{"formula": "Ge3PdPt5", "sg": "No. 38", "xc": "GGA-PBEsol", "lattice parameter a [Å]": 3.535, "unit-cell parameter b [Å]": 11.56, "c [Å]": 6.675, "ρ [g cm⁻³]": 15.83, "avg. NN distance rNN [Å]": 2.496}
{"formula": "C4H5N3Se5", "sg": "No. 2", "xc": "rVV10", "remark": "doubtful: the cell isn't fully relaxed; without LO-TO splitting", "top zone-centre optical mode [1/cm]": 3337}
{"formula": "AgAuTa3", "sg": "No. 8", "xc": "HSE", "remark": "doubtful: it includes the strain energy of another functional's geometry", "enthalpy of formation [eV atom⁻¹]": -0.02}
{"formula": "FGeI3", "sg": "No. 62", "case": "under 4.5 GPa", "xc": "rVV10", "effective mass of electrons [m0]": 0.48}
{"formula": "hafnium(IV) chloride", "sg": "No. 13", "case": "-1% biaxial strain parallel to (001)", "experiment": "HfCl4 (P2/c): a = 6.327, b = 7.377, c = 6.2 Å (diffraction, on the paper's own axes); unstrained HfCl4 (P2/c): density 3.9 g/cm³", "xc": "rev-vdW-DF2", "lattice parameter a [Å]": 6.225, "unit-cell parameter b [Å]": 7.279, "c [Å]": 6.184, "ρ [g cm⁻³]": 3.996, "avg. NN distance rNN [Å]": 2.380, "d_min(Cl–first shell) [Å]": 2.312}
{"formula": "manganese silicide", "sg": "No. 221", "xc": "GW (G0W0@PBE)", "average DOS within approximately ±0.2 eV of the Fermi level [states/eV per atom]": 0.881, "⟨vF⟩ [10⁵ m/s]": 3.906}
{"formula": "FeMnNi6", "sg": "No. 123", "case": "under 8 GPa", "xc": "GGA-PBEsol", "lattice parameter a [Å]": 3.456, "c [Å]": 13.86, "ρ [g cm⁻³]": 9.287, "avg. NN distance rNN [Å]": 2.434, "d_min(Ni–first shell) [Å]": 2.424, "longest Ni–neighbour distance in the first coordination sphere [Å]": 2.471}
{"formula": "BaBi2", "sg": "No. 227", "xc": "r²SCAN", "average volume per atom [Å³ per atom]": 36.7}